Simulation summary

titanium iron hydride (TiFeH) (space group Pmma) (spin-unpolarized) was studied in r2SCAN, where its density equals 6.27 g/cm³, its cohesive energy equals 4.08 eV/atom and its states at Fermi level equals 0.45 per eV per atom. molybdenum chromium rhenium boride (MoCrReB₆) (space group P3m1) was studied in r2SCAN, where its bulk modulus equals 307 GPa. Within r2SCAN, rubidium magnesium mercury fluoride (Rb₂MgHgF₆) (space group P4/mmm) is found to have an energy of formation of -2.84 eV per atom. Within HSE06, barium thulium sulfide (Ba₃Tm₂S₆) (space group I4/mmm) (remark: 4f moments left out) is found to have a net moment of 0.00 μB per atom. Within r2SCAN, aluminum chromium sulfide (Al₂CrS₄) (space group I4̄) is found to have an energy of formation of -1.09 eV per atom. marcasite lithium superoxide (space group Pnnm) (compare: mixture) was studied in PBEsol against the same mixture, where its energy in PBEsol above the mixture of its competing phases equals -7 meV per atom. Within r2SCAN+U, Sr5Ni2Fe2O11 (space group I4/mmm) is found to have a computed band gap of 0.00 eV. Within r2SCAN, TlCdHfF7 (space group Cmcm) is found to have an energy of formation of -3.21 eV per atom. Within HSE06, TlMn3O6 (space group C2/m) is found to have a computed least direct gap of 1.94 eV. Within r2SCAN, silver chromium fluoride (AgCrF₅) (space group C2/c) is found to have a largest atomic moment of 2.40 μB and a magnetisation of 0.50 T. cesium rubidium selenide (CsRbSe) (space group R3̄) was studied in PBE, where its volume equals 57.0 Å³ per atom. Within r2SCAN+rVV10, AgGa5Te8 (space group P-42m) is found to have an energy of formation of -0.35 eV per atom. Rb₂GeBr₆ (space group P3̄m1) was studied in DD-r2SCANH with spin-orbit coupling, where its computed band gap equals 2.73 eV. B₉O (space group C2/m) was studied in r2SCAN, where its net moment equals 0.00 μB per atom. strontium manganese tungsten oxide (Sr₂MnWO₆) (space group P2₁/c) was studied in r2SCAN+U, where its energy of formation equals -2.79 eV per atom. KCr3O8 (space group C2/m) was studied in PBE, where its volume equals 15.7 Å³ per atom. Experimentally, KCr3O8 (C2/m) has a volume of 14.85 Å³/atom (diffraction). Within PBE, lanthanum iron sulfide (La₂Fe₂S₅) (space group P2₁) is found to have a net moment of 0.00 μB per atom. Within r2SCAN, Pd₂BeAl intermetallic (space group Fm3̄m) is found to have a volume of 12.8 Å³ per atom. Within r2SCAN+rVV10 with independent particles and HSE06's gap, at long wavelengths, ottemannite ditin trisulfide (gap: HSE06, wavelength: 589, thickness: 500) is found to have a long-wave refractive index by independent particles of 2.94 and a long-wave birefringence by independent particles of 0.048. TlCdIBr₂ (space group I4/mcm) was studied in HSE06, where its computed least direct gap equals 2.33 eV. Within r2SCAN+rVV10, cesium thallium fluoride (CsTlF₂) (space group R3̄m) is found to have a density of 6.63 g/cm³, an energy above competing phases of 45 meV/atom and a cohesive energy of 3.59 eV/atom. Within r2SCAN, nickel hafnium oxide (Ni₂HfO₄) (space group I4₁/a) is found to have an energy of formation of -2.17 eV per atom. Al3VO6 (space group R3) was studied in r2SCAN+U, where its largest atomic moment equals 1.53 μB, its magnetisation equals 0.00 T and its lead of parallel spins over the best other order equals -2 meV per magnetic atom. Within r2SCAN+rVV10, calcium yttrium telluride (Ca₂Y₂Te₅) (space group R3̄m) is found to have an energy of formation of -1.75 eV per atom.